At the r2SCAN level, La₂PdZnAs₂O₂ (P4̄m2) (under biaxial strain of +0.8% in the (110) plane) shows a V/N of 19.0 Å³/atom.
At the optB88-vdW level, AuMg₄ (I4/mmm) (remark: without LO-TO splitting) shows a highest phonon wavenumber at q = 0 (without LO–TO splitting) of 261 cm^-1.
According to HISS, TaNi₆Al (P4/mmm) has a calculated band-gap energy of 0.00 eV.
According to PBEsol, rock-salt InAs (under uniaxial strain of -3% in the [110] direction) has a V/N of 22.3 Å³/atom. In experiments on unstrained InAs (F-43m), the volume is 27.79 Å³/atom (diffraction).
According to HSE06, La4Se3O4 (Amm2) (-2.4% biaxial strain in the (010) plane, other dimensions held) has a calculated band-gap energy of 1.88 eV. In the lab, unstrained La4Se3O4 (Amm2) shows a band gap of 1.89 eV (diffuse reflectance).
At the HSE06 level, Rh4Ni (I4/m) (at 10 GPa) shows a min. optical phonon freq. at Γ (imag. as negative) of 146.2 cm^-1.
According to TASK, Sc₂HfInC (P4/mmm) (under uniaxial strain of +1.5% in the [110] direction) has a calculated band-gap energy of 0.00 eV.
At the HSE06 level, Fr2MoAgI6 (Fm-3m) shows a net magnetization of 0.30 Bohr magnetons per atom.
According to AK13, HgZnSeTe (Cc) has a mh* (harmonic average over directions) of 0.223 m_e.
According to PBEsol, Zr₂NbCo₆Sn₃ (Immm) has a V/N of 14.7 Å³/atom.
At the HSE06 level, Ga₄AsPSb₂ (I4̄) (remark: without LO-TO splitting) shows a highest phonon wavenumber at q = 0 (without LO–TO splitting) of 345 cm^-1.
According to r2SCAN, Cu2Sb-type MnAlGe (P4/nmm) (at 10 GPa) has a unit cell dimension a of 3.756 angstrom, a lattice parameter c of 5.858 angstrom, a ρ of 6.212 g/cc, a mean NN distance of 2.463 angstrom, a minimum distance from Al to its nearest neighbors of 2.443 angstrom and a distance from Al to its farthest first-shell neighbor of 2.658 angstrom. In the lab, MnAlGe (tetragonal, P4/nmm) at ambient pressure shows a = 3.91, c = 5.943 Å (X-ray diffraction) and a density of 5.65 g/cm³.